Crystal; Symmetry; Case; Theory; Result; observed
Sc6Pt5Ga; Cmmm; -; r²SCAN; atomic volume 17.9 A^3/atom; -
HfWO4; C2/m; -; r²SCAN+rVV10; "shear modulus 98 GPa; E-modulus 248 GPa"; -
CaCu6O8; Fm-3m; neutral vacancy on the O sublattice (V(O)), O-rich; r²SCAN; E_form 2.10 eV; -
ZnInAlSe4; I-4; -; r²SCAN; atomic volume 26.0 A^3/atom; -
Zn4Ti5GeO16; Cm; -; r²SCANh; "calculated smallest direct band-gap energy E_g,dir 3.48 eV; calculated SOC-corrected band gap 3.40 eV; calculated density 4.94 g/cm³; signed distance to the hull of all other phases (positive above) 59 meV per atom"; -
Ca3FeRhO6(11-20) surface; R-3c; -; r²SCAN; VBM depth below vacuum 3.09 eV; -
Sr7Ti6Ir2NbO24; P1; -; r²SCAN; bulk elastic modulus 164 GPa; -
Tl2PbO4; Pnma; -; HSE; magnetic moment 0.00 Bohr magnetons per atom; -
Rb2GeF6(0001) surface; P-3m1; -; r²SCAN; VBM depth below vacuum 8.06 eV; -
HfCoPb(110) surface; F-43m; no spin; r²SCAN; surface energy σ 1.48 J m⁻²; -
Mn2CoGe; Imm2; -; r²SCAN; "largest atom-resolved magnetic moment 3.51 μ_B; magnetization 0.00 T; absolute DOS spin polarization at E_F 0.00 %; energy of the lowest non-ferromagnetic order relative to the ferromagnetic state -44 meV per magnetic atom"; Mn2CoGe (F-43m): saturation moment per atom = 0.7475 μB (polycrystal, 5 K, SQUID)
B3 MgSe; -; -; HSE; formation energy per atom -1.41 eV/atom; MgSe (Fm-3m): formation enthalpy = -293 kJ/mol, or -1.52 eV/atom (powder, tabulated experimental enthalpy)
SbAsSe3; Pnma; (201) surface; r²SCAN+rVV10; surface energy σ 0.27 J m⁻²; -
NiOsSb4; C2/m; -; r²SCAN+rVV10; magnetic moment 0.00 Bohr magnetons per atom; -
ordered Sr0.5Ca0.5O; Pnma; -; r²SCAN; "shear modulus 26 GPa; E-modulus 71 GPa"; -
ZnInAsTe; R3m; -; r²SCAN+rVV10; "flatness of the equilibrium crystal habit 1; surface energy weighted by Wulff facet area fractions 0.58 J m⁻²; sphericity Ψ of the equilibrium particle shape 0.91"; -